With r2SCAN+SOC, we obtain for Sr<sub>2</sub>IrRhN<sub>2</sub> in Pmmm a ΔH<sub>f</sub> of -0.68 eV/atom. With WC, we obtain for BaCaPd4Zn4 in Cmmm (remark: doubtful: it includes the strain energy of another functional's geometry) a ΔH<sub>f</sub> of -0.48 eV/atom. With optB88-vdW, we obtain for Ti<sub>3</sub>Ir<sub>2</sub>Ga<sub>3</sub> in P-62m (remark: doubtful: it includes the strain energy of another functional's geometry) a ΔH<sub>f</sub> of -0.63 eV/atom. With WC, we obtain for Sr<sub>2</sub>PtPd<sub>3</sub> in R-3m (remark: doubtful: it includes the strain energy of another functional's geometry) a ΔH<sub>f</sub> of -0.74 eV/atom. With PET-OMAD-S (machine-learned potential), we obtain for YAg in Cmcm a ΔH<sub>f</sub> of -0.32 eV/atom. When YAg (Pm-3m) is measured, the formation enthalpy is -53.6 kJ/mol. Calculations on Cu2AgAl3O6 in C2/m with PBEsol yield a ΔH<sub>f</sub> of -2.11 eV/atom. With LDA, we obtain for CaGa2O4 in Cmcm a ΔH<sub>f</sub> of -2.47 eV/atom. With PBEsol, we obtain for 2H-InCuO<sub>2</sub> a ΔH<sub>f</sub> of -1.19 eV/atom. Calculations on Lu3ScN2O3 in Cm with SevenNet-l3i5 (machine-learned potential) yield a ΔH<sub>f</sub> of -2.68 eV/atom. Calculations on In<sub>2</sub>Al<sub>2</sub>N<sub>3</sub>P in Pmm2 with r2SCAN yield a ΔH<sub>f</sub> of -0.57 eV/atom. Calculations on BiSb<sub>3</sub>Te<sub>4</sub>I<sub>4</sub> in P3m1 with MS1 (remark: doubtful: it includes the strain energy of another functional's geometry) yield a ΔH<sub>f</sub> of -0.28 eV/atom. Calculations on ZnSc2In in Pmmm with WC yield a ΔH<sub>f</sub> of -0.46 eV/atom. With r2SCAN, we obtain for NaLa<sub>2</sub>InTe<sub>4</sub> in P2/m a ΔH<sub>f</sub> of -1.45 eV/atom. Calculations on SrGa<sub>2</sub>S<sub>2</sub>Se<sub>2</sub> in Cccm with PBEsol+D3(BJ) (remark: doubtful: it includes the strain energy of another functional's geometry) yield a ΔH<sub>f</sub> of -1.14 eV/atom. Calculations on Sc<sub>3</sub>MoRu<sub>2</sub> in P4/mmm with LDA yield a ΔH<sub>f</sub> of -0.24 eV/atom. With LDA, we obtain for LaCaSi<sub>4</sub> in I-4m2 a ΔH<sub>f</sub> of -0.59 eV/atom. With r2SCAN, we obtain for ScRhNi<sub>2</sub> in P4/mmm a ΔH<sub>f</sub> of -0.49 eV/atom. Calculations on Ti<sub>2</sub>NbRuAl<sub>4</sub> in Pmmm with HSE06 (remark: doubtful: it includes the strain energy of another functional's geometry) yield a ΔH<sub>f</sub> of -0.53 eV/atom. Calculations on tetragonal AgInS<sub>2</sub> with r2SCAN+rVV10 yield a ΔH<sub>f</sub> of -0.61 eV/atom. Calculations on HgIn<sub>2</sub>Te<sub>3</sub>Se in Cm with RPA@r2SCAN yield a ΔH<sub>f</sub> of -0.39 eV/atom. With MACE-MPA-0 (machine-learned potential), we obtain for ZnIr<sub>2</sub>Sn<sub>2</sub> in P-3m1 a ΔH<sub>f</sub> of -0.23 eV/atom. Calculations on Sc<sub>9</sub>Hf<sub>2</sub>Zr in Immm with r2SCAN yield a ΔH<sub>f</sub> of 0.08 eV/atom. Calculations on Co3In2Ge in Cmmm with rev-vdW-DF2 (remark: doubtful: it includes the strain energy of another functional's geometry) yield a ΔH<sub>f</sub> of 0.04 eV/atom. With r2SCAN, we obtain for Mg2ZnCdPt2O8 in Imm2 a ΔH<sub>f</sub> of -1.58 eV/atom. With vdW-DF-C09, we obtain for MnPd<sub>5</sub> in Cmmm (remark: doubtful: it includes the strain energy of another functional's geometry) a ΔH<sub>f</sub> of -0.12 eV/atom. Calculations on BaZrN<sub>2</sub> in P4/nmm with HSE06 yield a ΔH<sub>f</sub> of -1.38 eV/atom. Calculations on Ca<sub>2</sub>MgSe<sub>3</sub> in P-3m1 with PBEsol yield a ΔH<sub>f</sub> of -1.77 eV/atom. With rVV10, we obtain for TiZrSnS<sub>2</sub>Se<sub>4</sub> in Cm a ΔH<sub>f</sub> of -0.96 eV/atom. Calculations on Na<sub>2</sub>ZnHfSeS<sub>3</sub> in Cm with MS-B86bl (remark: doubtful: it includes the strain energy of another functional's geometry) yield a ΔH<sub>f</sub> of -1.10 eV/atom. Calculations on LiCuGa<sub>2</sub>SeS<sub>3</sub> in Cm with HSE06 yield a ΔH<sub>f</sub> of -0.90 eV/atom. Calculations on Rb<sub>2</sub>PdF<sub>2</sub>I<sub>2</sub> in Pmm2 with PBEsol yield a ΔH<sub>f</sub> of -1.60 eV/atom. Calculations on Lu<sub>2</sub>Cl<sub>3</sub>I<sub>3</sub> in P-6 with LDA (remark: doubtful: it includes the strain energy of another functional's geometry) yield a ΔH<sub>f</sub> of -1.99 eV/atom.